[r2SCAN+D3(BJ)] Bi2OS2 (P4/nmm): calculated band-gap energy = 1.17 eV [experiment: band gap 0.99 eV (tetragonal layered, CeOBiS2 type, powder, diffuse reflectance)]
[PET-OMat-S (machine-learned potential)] AgCdAlSe3 (Cm): isotropic shear modulus μ (Hill approximation) = 16.08 GPa, E_VRH = 43.40 GPa, Poisson's ratio (Voigt–Reuss–Hill average) = 0.349, polycrystalline P-wave velocity = 3.732 km/s, transverse wave speed cT in a polycrystalline solid = 1.795 km/s, Debye temperature (elastic) = 200.7 K
[r2SCAN] AgCdCuS3SeSn (P1) (remark: without LO-TO splitting): highest-frequency Γ mode without LO–TO splitting = 316 cm^-1
[r2SCAN] As2BaGeO8 (C2/m), (001) plane strained biaxially by -2%: static dielectric constant ε0 = 9.5
[HSE06] AlIrY (P-62m): E_form = -1.01 eV atom⁻¹
[PET-OMat-S+D3(BJ) (machine-learned potential)] indium monoselenide (InSe) (C2/m): E_form = -0.47 eV atom⁻¹ [experiment: InSe (R3m): formation enthalpy -118 kJ/mol (at 298 K)]
[PBEsol+DMFT] Nb4W (P-1): max. long-lived d moment (PM state) = 0.083 Bohr magnetons, largest instantaneous d-shell magnetic moment = 1.732 Bohr magnetons, QP mass enhancement = 1.092
[HISS+SOC] CdSe3Te3Zn5 (P3m1): calculated lowest direct bandgap = 0.987 eV
[LDA] Be4CdS5 (I-4m2): electron effective mass m* = 0.42 m_e
[PBEsol] O6PbTeTi (P312): atomic volume = 14.0 Å³ per atom
[PET-OMat-S (machine-learned potential)] L10 MnPd (P4/mmm), (001)-plane biaxial strain: +1%, cell clamped out of plane (remark: doubtful: it relaxed to a cell whose proportions differ from the given one's by over 8%): ω_max(Γ) of the simulation cell = 200.1 cm^-1, energy difference ΔE with respect to the unstrained lattice = 2.185 meV/atom, average of the two in-plane principal stresses (tension taken as positive) = 2.271 GPa
[rVV10] I2MoO2 (C2/c) (remark: without LO-TO splitting): highest-frequency Γ mode without LO–TO splitting = 767 cm^-1